Simulation summary

r2SCAN meta-GGA run on Mn3B10 (C2/m) finished: average volume per atom = 7.4 Å³/atom
r²SCAN+rVV10 run on Mn3K2S4 (Ibam, no. 72) finished: average volume per atom = 22.8 Å³/atom
r2SCAN meta-GGA run on GaHgPt (P4/nmm, no. 129) finished: average volume per atom = 19.8 Å³/atom
r2SCAN meta-GGA run on La2CoRuO6 (P21/c) finished: average volume per atom = 12.4 Å³/atom
DFT (PBE) run on fluorite-type PtGa2 (Fm-3m) finished: average volume per atom = 18.1 Å³/atom; vs experimental value: volume = 17.21 Å³/atom (diffraction)
r2SCAN meta-GGA run on NbCoP (P63/mmc) finished: average volume per atom = 13.3 Å³/atom
r²SCAN+U run on FeNiLaSrO6 (R3, no. 146) finished: average volume per atom = 11.4 Å³/atom
DFT (PBE) run on Li2B4O7 (C2, no. 5) finished: average volume per atom = 7.4 Å³/atom; vs experimental value: Li2B4O7 (I41cd): volume = 8.89 Å³/atom (diffraction)
r2SCAN meta-GGA run on MoCr3Co2S8 (R-3m, no. 166) finished: average volume per atom = 17.7 Å³/atom
r²SCAN+rVV10 run on Si16Sb8As30Te9 (P-3, no. 147) finished: average volume per atom = 26.7 Å³/atom
r²SCAN+rVV10 run on RuThI (P-3m1, no. 164) finished: average volume per atom = 30.6 Å³/atom
r2SCAN meta-GGA run on Sm7Ag33In8 (F-43m) finished: average volume per atom = 20.2 Å³/atom
r²SCAN+rVV10 run on Bi10Mn7Gd3 (R-3m, no. 166) finished: average volume per atom = 26.3 Å³/atom
r2SCAN meta-GGA run on SeO2 (Ama2) finished: average volume per atom = 14.8 Å³/atom; vs experimental value: SeO2 (P42/mbc): volume = 14.75 Å³/atom (286 K, diffraction)
r2SCAN meta-GGA run on Fe3O4F (Cc) finished: average volume per atom = 10.3 Å³/atom
r2SCAN meta-GGA run on FeMn2Mg3Ge3 (Pmmn, no. 59) finished: average volume per atom = 16.9 Å³/atom
r²SCAN+U run on MgFe3O10P2 (P21/c, no. 14) finished: average volume per atom = 11.1 Å³/atom
r2SCAN meta-GGA run on FeCuSeS (P2, no. 3) finished: average volume per atom = 20.2 Å³/atom
r2SCAN meta-GGA run on YPtGe (Imm2) finished: average volume per atom = 19.5 Å³/atom
r2SCAN meta-GGA run on IrCuS3 (P3m1, no. 156) finished: average volume per atom = 16.9 Å³/atom
r2SCAN meta-GGA run on CuLaRaTlO5 (P21, no. 4) finished: average volume per atom = 15.5 Å³/atom
r²SCAN+D4 run on CdPt2La2H5 (P4/mbm, no. 127) finished: average volume per atom = 14.3 Å³/atom
r2SCAN meta-GGA run on Sn3In4O12 (P-1, no. 2) finished: average volume per atom = 12.2 Å³/atom
r²SCAN+rVV10 run on TaRuNiTe2 (P-1, no. 2) finished: average volume per atom = 20.3 Å³/atom
r²SCAN+U run on TiCoLi2O4 (P2/m, no. 10) finished: average volume per atom = 9.1 Å³/atom
r2SCAN meta-GGA run on AgLaO3 (Pbcm, no. 57) finished: average volume per atom = 15.0 Å³/atom
DFT (PBE) run on Ag2TeSe (P212121, no. 19) finished: average volume per atom = 25.6 Å³/atom
r2SCAN meta-GGA run on TlLi3P2 (I-42d, no. 122) finished: average volume per atom = 18.7 Å³/atom
r2SCAN meta-GGA run on Cs3BAs2 (C2/c, no. 15) finished: average volume per atom = 39.7 Å³/atom
r²SCAN+U run on Ni3Sr2O6 (R-3c, no. 167) finished: average volume per atom = 12.3 Å³/atom
r2SCAN meta-GGA run on BeNi3Ho5 (Imm2, no. 44) finished: average volume per atom = 20.9 Å³/atom
r2SCAN meta-GGA run on Cs6KO2I (Fm-3m) finished: average volume per atom = 44.5 Å³/atom